DFT results

Calculations on PbTe2O7 (P212121) with r2SCAN+U yield a volume per atom of 15.2 A^3/atom.
Calculations on Mg7Co2O9 (Cmmm) with r2SCAN+U yield a volume per atom of 9.4 A^3/atom.
With HSE06, we obtain for wurtzite boron phosphide a volume per atom of 11.6 A^3/atom. Experimentally, BP (F-43m) has a volume of 11.68 Å³/atom (diffraction).
With r2SCAN+rVV10, we obtain for monoclinic TlGaSe2 (C2/c) (no spin) a volume per atom of 27.8 A^3/atom. Experiment gives TlGaSe2 (C2/c) a volume of 28.00 Å³/atom (diffraction).